{"compound": "1T-tin diselenide", "space_group": "P-3m1", "method": "r2SCAN+rVV10", "formation energy [eV per atom]": -0.4, "measured": "formation enthalpy = -120 kJ/mol (298 K, thermochemical tables)"}
{"compound": "B13C2", "space_group": "R-3m", "method": "r2SCAN", "formation energy [eV per atom]": -0.1}
{"compound": "NaPd2S3", "space_group": "P-3m1", "method": "r2SCAN", "formation energy [eV per atom]": -0.6}
{"compound": "1T-vanadium diselenide", "method": "r2SCAN", "formation energy [eV per atom]": -0.8}
{"compound": "monoclinic AgNiO6Pd2", "space_group": "C2/m", "method": "r2SCAN", "formation energy [eV per atom]": -0.6}
{"compound": "BaGa2Se4", "space_group": "Fddd", "method": "r2SCAN+rVV10", "formation energy [eV per atom]": -1.3}
{"compound": "cubic CaO4Pd3", "space_group": "Pm-3n", "method": "r2SCAN", "formation energy [eV per atom]": -1.3}
{"compound": "orthorhombic AlTaZn", "space_group": "Amm2", "method": "r2SCAN", "formation energy [eV per atom]": -0.3}
{"compound": "hexagonal triniobium aluminide", "space_group": "P63/mmc", "method": "r2SCAN", "formation energy [eV per atom]": -0.1, "measured": "Nb3Al (Pm-3n): formation enthalpy = -77 kJ/mol (powder, 298 K, Knudsen effusion vapour pressure)"}
{"compound": "δ-dinickel silicide", "method": "r2SCAN", "formation energy [eV per atom]": -0.5, "measured": "formation enthalpy = -132 kJ/mol (anti-PbCl2 type, low-temperature form, 298 K)"}
{"compound": "triclinic C16O48SiTi7", "space_group": "P-1", "method": "r2SCANh", "formation energy [eV per atom]": -2.0}
{"compound": "triclinic Fe14O39Sr14", "space_group": "P1", "method": "r2SCAN+U", "formation energy [eV per atom]": -2.3}
{"compound": "rhombohedral O8Se7TeZr8", "space_group": "R3", "method": "r2SCANh", "formation energy [eV per atom]": -2.6}
{"compound": "Sc2GeTe4", "space_group": "C2/m", "method": "r2SCAN", "formation energy [eV per atom]": -1.0}
{"compound": "K2HgSnTe4", "space_group": "I-42m", "method": "r2SCAN+rVV10", "formation energy [eV per atom]": -0.7}
{"compound": "triclinic CuGe4O12Tb2", "space_group": "P-1", "method": "r2SCAN", "formation energy [eV per atom]": -2.3}
{"compound": "Tl2BaO2", "space_group": "R-3m", "method": "r2SCAN", "formation energy [eV per atom]": -1.5}
{"compound": "orthorhombic B2BeC2", "space_group": "Pmmn", "method": "HSEsol", "formation energy [eV per atom]": -0.1}
{"compound": "trigonal F6HfIn2", "space_group": "P-3m1", "method": "r2SCAN", "formation energy [eV per atom]": -3.1}
{"compound": "monoclinic CuMnO2", "method": "r2SCAN+U+rVV10", "formation energy [eV per atom]": -1.5}
{"compound": "CdZnGa4S8", "space_group": "P-4", "method": "r2SCAN+rVV10", "formation energy [eV per atom]": -0.9}
{"compound": "tetragonal Ag7AuB8O32Zn16", "space_group": "I-42m", "system": "non-spin-polarized", "method": "r2SCANh", "formation energy [eV per atom]": -1.6}
{"compound": "AgCdInPo3", "space_group": "Cm", "method": "r2SCAN+rVV10", "formation energy [eV per atom]": -0.2}
{"compound": "rhombohedral CdPbPd3S2", "space_group": "R-3m", "method": "r2SCAN", "formation energy [eV per atom]": -0.5}